{"formula": "Ti4Au8N3", "sg": "P-3m1", "xc": "r2SCAN", "theoretical band gap [eV]": 0.00}
{"formula": "Cd4AlCrO(BF4)4F11", "sg": "P1", "xc": "r²SCAN+rVV10", "volume [Å³ per atom]": 11.7}
{"formula": "NaCr4Tc(CO)20(C2HNF2)3(CN)F2", "sg": "P1", "xc": "r²SCAN+rVV10", "largest atomic moment [μB]": 0.70, "magnetisation [T]": 0.00, "lead of parallel spins over the best other order [meV per magnetic atom]": -1}
{"formula": "Ca7SnNb8F48", "sg": "Cm", "xc": "r2SCAN", "volume [Å³ per atom]": 18.6}
{"formula": "ReRh", "sg": "Pmma", "xc": "r2SCAN", "density [g/cm³]": 17.12, "energy above competing phases [meV/atom]": -19, "cohesive energy [eV/atom]": 6.61, "states at Fermi level [per eV per atom]": 0.45}
{"formula": "CaLa4Si3O13", "sg": "P-3", "xc": "r²SCAN+rVV10", "net magnetic moment [μB per atom]": 0.00}
{"formula": "HfMo7", "sg": "Im-3m", "xc": "r2SCAN", "formation energy [eV per atom]": -0.03}
{"formula": "Sc7AlO12(21-34) surface", "sg": "R-3", "xc": "r2SCAN", "remark": "on (21−34), next to O and Sc", "barrier to splitting gaseous H2 in r2SCAN [eV]": 0.32, "barrier to splitting adsorbed H2 in r2SCAN [eV]": 0.47, "transition-state energy for splitting H2 in r2SCAN [eV]": 0.32, "energy of H2's fragments side by side in r2SCAN [eV]": -0.17}
{"formula": "zinc-blende ZnS", "sg": "F-43m", "measured": "volume 19.84 Å³/atom (diffraction)", "xc": "r2SCAN", "volume [Å³ per atom]": 19.6}
{"formula": "α-gallia(10-17) surface", "sg": "R-3c", "xc": "r²SCAN+rVV10", "surface energy [J/m²]": 1.75}
{"formula": "CaBi2O(BO3)2", "sg": "Pnma", "xc": "r²SCAN+rVV10", "density [g/cm³]": 6.55, "energy above competing phases [meV/atom]": -8, "cohesive energy [eV/atom]": 5.63}
{"formula": "NbAlB(010) surface", "sg": "Cmcm", "case": "slab: large", "xc": "RPBE", "adsorption energy of H by RPBE [eV]": -0.49, "adsorption energy of N by RPBE [eV]": -1.34, "adsorption energy of H less that of N by RPBE [eV]": 0.85}